Calculated properties

r2SCAN+rVV10 run on Li3La2As3 (space group P63/mcm) finished: shear modulus of elasticity = 32 GPa, Young's modulus = 80 GPa
r2SCAN+rVV10 run on LiCuSiS3 (space group Cc) finished: calculated electronic band gap = 2.14 eV
r²SCAN run on TiTa2O6(110) surface (space group P42/mnm) finished: ionization potential = 4.08 eV
rev-vdW-DF2 run on NaBiMg2ZnTe5 (space group R3m) finished: mass density = 4.99 g/cm^3
HSE06 run on Na2AlWO5F (space group Imma) finished: calculated minimum direct band gap = 4.44 eV
HSE06 run on Y6Zr3O13Cl2F2 (space group R-3m) finished: calculated minimum direct band gap = 3.89 eV
r2SCAN+rVV10 run on GdAg16Hg7GaGe7Te16Se16 (space group P2) (remark: the magnetic order is undecided) finished: site magnetic moment (max.) = 7.02 μB, magnetization = 0.04 T, ferromagnetic stabilization energy relative to the lowest competing magnetic order = 0.0 meV per magnetic atom
r²SCAN run on MnHfN2 (space group Pna21), (120) surface finished: surface formation energy = 1.77 J/m^2
r²SCAN run on TlTa8W6Si14N35 (space group P-6) finished: atomic volume = 12.2 Å^3/atom
r2SCAN+rVV10 run on CsTaWN4 (space group P-3m1) finished: atomic volume = 21.9 Å^3/atom
PBEsol run on CaMnF4 (space group P21/c) finished: net magnetization = 0.00 μB per atom
r²SCAN run on V5O9 (space group P-1) finished: mass density = 4.38 g/cm^3, formation energy ΔEcp relative to the most competing phases = 115 meV per atom, cohesive energy per atom = 6.05 eV per atom, total DOS at the Fermi energy = 0.21 per eV per atom
r²SCAN run on OsO2 (space group Pa-3) finished: shear modulus of elasticity = 170 GPa, Young's modulus = 438 GPa
r²SCAN run on PdZr8P4Se8 (space group R3m) finished: E_f = -1.47 eV per atom
r²SCAN run on Ag2ZnBr2Cl2 (space group F-43m) finished: net magnetization = 0.00 μB per atom
HSE06 run on SrZnO2 (strontium zinc oxide) (space group P3121) finished: calculated electronic band gap = 3.85 eV; vs measured: SrZnO2 (Pnma): band gap = 3.95 eV (nanostructure, optical absorption edge)
r²SCAN run on Pd9Be7Al2(010) surface (space group Cmmm) finished: carbon adsorption energy calculated with the r²SCAN functional = 4.35 eV, ΔE_ads(CH3) at the r²SCAN level = 0.72 eV, r²SCAN adsorption energy difference ΔE_C − ΔE_CH3 = 3.62 eV
DD-r2SCANH with spin-orbit coupling run on Cd2Zn2PSeSBr (space group Pc) finished: calculated electronic band gap = 2.59 eV
r²SCAN run on MgPt4Sn7 (space group P-43m) finished: atomic volume = 22.1 Å^3/atom
r²SCAN run on Ca3Cd2As2Se2 (space group R-3m) finished: mass density = 4.78 g/cm^3, formation energy ΔEcp relative to the most competing phases = 11 meV per atom, cohesive energy per atom = 3.57 eV per atom
r²SCAN run on Nb2O3 (space group R-3), (10-11) surface finished: surface formation energy = 0.93 J/m^2
r²SCAN run on AgBO2 (silver metaborate) (space group Cc) finished: atomic volume = 14.3 Å^3/atom
r²SCAN run on NiAgAl (space group P4mm) finished: K0 = 139 GPa
r²SCAN run on PbSeO4 (space group I41/a), (001) surface finished: surface formation energy = 0.34 J/m^2
r²SCAN run on CaBiZnVO6 (space group Pnma) finished: formation energy ΔEcp relative to the most competing phases = 31 meV per atom
r2SCAN+rVV10 run on Ta2BSe2 (space group R-3m), (0001) surface finished: surface formation energy = 0.20 J/m^2
r²SCAN run on Ca3Bi2Fe2O9 (space group Cmc21) finished: mass density = 5.59 g/cm^3, formation energy ΔEcp relative to the most competing phases = 44 meV per atom, cohesive energy per atom = 5.00 eV per atom
r²SCAN run on Pt2MnAl (space group I4/mmm) finished: site magnetic moment (max.) = 3.97 μB, magnetization = 0.88 T, Fermi-level spin polarization magnitude = 15 %, ferromagnetic stabilization energy relative to the lowest competing magnetic order = 53 meV per magnetic atom
r²SCAN run on FeCoGaGe (space group F-43m) finished: mass density = 8.95 g/cm^3, formation energy ΔEcp relative to the most competing phases = 213 meV per atom, cohesive energy per atom = 3.98 eV per atom, total DOS at the Fermi energy = 0.29 per eV per atom
r²SCAN run on HoBeSi (space group P63/mmc) (remark: 4f levels left out) finished: calculated electronic band gap = 0.00 eV
r²SCAN run on HfPt2 (space group I4/mmm) finished: E_f = -1.11 eV per atom
the study of doping limits (r2SCAN, against HSE06's band edges) run on TiSnO4 (space group Pbcn) finished: EF − EV at the p-type doping limit = 1.50 eV, n-type Fermi-level limit below EC = -0.06 eV